compound  space group  system  method  result  lab value
YScInN3  I4mm, no. 107  -  r²SCAN  lattice parameter along the a axis 3.329 Å; lattice parameter c 14.05 Å  -
CoNi2Si6  Immm, no. 71  Mn dopant on a Co site (Mn_{Co}), site fraction 1/4  r²SCAN  lattice parameter along the a axis 3.774 Å; unit cell dimension b 5.355 Å; lattice parameter c 11.36 Å; average distance from the dopant site to its 8 nearest neighbors 2.302 Å; relative change in mean atomic volume 0.498 %  -
PrRu3C2  P6/mmm, no. 191  -  PBE  lattice parameter along the a axis 5.529 Å; lattice parameter c 2.881 Å; ρ 10.19 g cm⁻³; mean nearest-neighbor separation 2.272 Å; mean interatomic distance between praseodymium and its 20 nearest neighbouring atoms 3.116 Å  -
rhombohedral barium metatitanate  -  -  r²SCAN  lattice parameter along the a axis 5.680 Å; lattice parameter c 6.993 Å  a = 5.654, c = 6.954 Å (diffraction)
dimagnesium silicate  P-3m1, no. 164  N dopant on an O site (N_{O}) (site 1 of 2), site fraction 1/24  r²SCAN  lattice parameter along the a axis 5.938 Å; lattice parameter c 4.811 Å; mean shortest interatomic distance from the doping site 1.677 Å; relative change in mean atomic volume 0.671 %  -
lutetium monosulfide  P63/mmc, no. 194  -  PBEsol  lattice parameter along the a axis 3.605 Å; lattice parameter c 6.789 Å; ρ 8.996 g cm⁻³; mean nearest-neighbor separation 2.686 Å; shortest interatomic distance 2.686 Å  -
Ni4GeSi3  R3  Fe substituting for Ni (next to 1 Ge, 6 Ni and 6 Si), 25% Fe  r²SCAN  lattice parameter along the a axis 6.313 Å; lattice parameter c 7.829 Å; average distance from the dopant site to its 13 nearest neighbors 2.569 Å; relative change in mean atomic volume -2.402 %  -
Si3Ge2Sn  P3m1  P substituting for Ge (site 4 of 4), 1 in 12  PBEsol  lattice parameter along the a axis 4.031 Å; lattice parameter c 19.67 Å; average distance from the dopant site to its 4 nearest neighbors 2.449 Å; relative change in mean atomic volume -0.382 %  -